Computed values

MoRu (P-6m2) was studied in PBEsol, where its density of states within about 0.2 eV of the Fermi level equals 0.892 states/eV per atom and its mean Fermi velocity equals 5.115 10⁵ m/s.

Within CHGNet 0.3.0 (machine-learned potential), cubic perovskite lead hafnium oxide is found to have a lowest optical phonon at the zone centre (negative if imaginary) of -137.7 cm⁻¹.

Within r2SCAN+rVV10, HgAs₂O₆ (P3̄1m, trigonal) (biaxial ε∥ = +2.25%, (0001) plane) is found to have a volume of 11.7 Å³/atom. When unstrained HgAs2O6 (P-31m) is measured, the volume is 11.28 Å³/atom (293 K, diffraction).

Within PBEsol, FeNi (Pm3̄m, cubic) is found to have an energy of formation of 0.11 eV/atom.

TaGeSi (P3₂12, trigonal) was studied in PBEsol, where its density of states within about 0.2 eV of the Fermi level equals 0.383 states/eV per atom.

Within SevenNet-l3i5 (machine-learned potential), strontium titanium trioxide (Amm2, orthorhombic) is found to have a volume of 12.4 Å³/atom. Measurements on SrTiO3 (Pm-3m) find a volume of 11.91 Å³/atom (diffraction).

Within PBEsol, IrSi₂ (Fm3̄m, cubic) (uniaxially strained by +1.2% along [001]) (remark: without LO-TO splitting) is found to have a top optical phonon of 319 cm-1.

Within PBE, BaNCTeCl (P2₁/m, monoclinic) (biaxial ε∥ = +2.4%, (100) plane) is found to have an energy relative to the unstrained cell of 2.424 meV/atom and a mean in-plane stress, positive in tension of 0.618 GPa.

Within r2SCAN, K2AgFeF6 (I4/mmm) is found to have a largest spin moment on one atom of 4.250 μB.

Within PBE, KLaRu2O6 (P4/mmm) is found to have a lattice constant a of 4.002 Å, a lattice constant c of 7.716 Å, a density of 6.399 g/cm³ and a mean distance to the nearest neighbour of 2.115 Å.

Zr6BSnSi (P-62m) was studied in PBEsol, where its energy relative to the P-6 order equals 8.049 meV/atom.

Within HSE03, CaPtO3 (Cmcm) is found to have a calculated smallest direct gap of 2.946 eV.

Within PBE, ScMn₅Sn₂C₂ (I4/mmm, tetragonal) (+1.5% biaxial strain in (110), no Poisson relaxation) (remark: doubtful) is found to have an energy relative to the unstrained cell of 4.523 meV/atom.

Within PBE, CsCl-type ruthenium monoaluminide (3 GPa) is found to have a volume of 13.4 Å³/atom. Measurements on RuAl (Pm-3m) at ambient pressure find a volume of 13.39 Å³/atom (diffraction).

PtPb4 (P4/nbm) (at 1.5 GPa) was studied in PBE, where its volume equals 28.0 Å³/atom. Measurements on PtPb4 (P4/nbm) at ambient pressure find a volume of 26.55 Å³/atom (diffraction).

Within PBE, PbSi₄C₅ (R3m, rhombohedral) is found to have a lowest optical phonon at the zone centre (negative if imaginary) of 76.37 cm⁻¹.

A free-standing 2D crystal of W₂S₃Se was studied in PBE (remark: doubtful), where its ionization energy equals 5.75 eV.

InGaN₂ (Cm, monoclinic) was studied in PBE, where its hole mass (harmonic mean over directions) equals 0.138 m_e.

Within r2SCAN, NaMgNdHg (F4̄3m, cubic) (remark: not the ground state) is found to have a density of states within about 0.2 eV of the Fermi level of 1.841 states/eV per atom, a mean Fermi velocity of 1.726 10⁵ m/s, a spin polarisation near the Fermi level of 49.31 % and a largest spin moment on one atom of 3.285 μB.

Within rigid-ion Morse (force field), tetragonal zirconium(IV) oxide (biaxial ε∥ = +1.2%, (001) plane) (remark: doubtful) is found to have a volume of 11.2 Å³/atom. As measured, unstrained ZrO2 (P42/nmc) has a volume of 11.13 Å³/atom (diffraction).

Within HSE06, InGaAlAs₃ (Fdd2, orthorhombic) is found to have a calculated band gap of 1.39 eV.

Within LAK, Au2PdPbO4 (I-4m2) is found to have a density of states within about 0.2 eV of the Fermi level of 0.318 states/eV per atom.

Within vdW-DF, Cd2HgS2Se (P3m1) is found to have a volume of 29.1 Å³/atom.

Within r2SCAN+D3(BJ), PbP (P4/mmm) is found to have a volume of 24.5 Å³/atom.